Y$_2$F$_3$Cl$_3$ (P-6m2, hexagonal) by DFT-PBEsol (remark: doubtful) → formation energy -2.85 eV/atom
Ta2O5 (Pmmn), -1.5% uniaxial strain along [001] by DFT-PBEsol → lattice constant a 3.853 Å, lattice constant b 13.02 Å, lattice constant c 3.809 Å, density 7.681 g/cm³, mean distance to the nearest neighbour 1.929 Å, shortest distance from Ta to its first shell of neighbours 1.905 Å; vs experimental value: unstrained Ta2O5 (rhombic): density 8.2 g/cm³
ScMn$_6$Sn$_6$ intermetallic (P6/mmm, hexagonal), ferromagnetic (10-11) sheets with alternating magnetization by DFT-r2SCAN (remark: doubtful: it includes the strain energy of another functional's geometry) → energy relative to the ferromagnetic start 84.22 meV per Mn atom
SbVO$_4$ (Cmmm, orthorhombic) by DFT-PBEsol → density 5.931 g/cm³, mean distance to the nearest neighbour 1.987 Å, lattice constant a 6.430 Å, lattice constant b 6.594 Å, lattice constant c 3.126 Å, mean distance from the V site to its 6 nearest neighbours 1.983 Å; vs experimental value: SbVO4 (P42/mnm): density 5980 kg/m³
AlN (Fm-3m), -0.8% biaxial strain in the (111) plane by MEAM (force field) (remark: without LO-TO splitting) → highest zone-center phonon frequency 474 cm-1; vs experimental value: AlN (F-43m): highest zone-centre phonon 646 cm⁻¹ (film, infrared spectroscopic ellipsometry)
HgAg$_3$ intermetallic (Pm-3m, cubic) by DFT (LDA) → lowest optical phonon at the zone centre (negative if imaginary) 92.14 cm⁻¹
CdMg4S5 (R3m) by SevenNet-0 (machine-learned potential) → formation energy -1.26 eV/atom
TaAl intermetallic (P4/mmm, tetragonal), +2% [001] uniaxial strain by DFT-PBE → volume 16.9 Å³/atom
gallium telluride (Ga$_7$Te$_{10}$) (R32, rhombohedral), at a pressure of 4 GPa by DFT-r2SCAN → volume 28.7 Å³/atom; vs experimental value: Ga7Te10 (R32) at ambient pressure: volume 31.10 Å³/atom (diffraction)
3C-silicon carbide, -1.2% [001] uniaxial strain by GW (G0W0 from PBE) → theoretical band gap 1.98 eV; vs experimental value: unstrained SiC (3C, F-43m): band gap 2.39 eV (298 K)
RbYOSe (Pmm2) by DFT-PBE (remark: without LO-TO splitting) → highest zone-center phonon frequency 400 cm-1
Mn3Fe3Cd2 (P-6m2) by DFT (LDA) → formation energy 0.37 eV/atom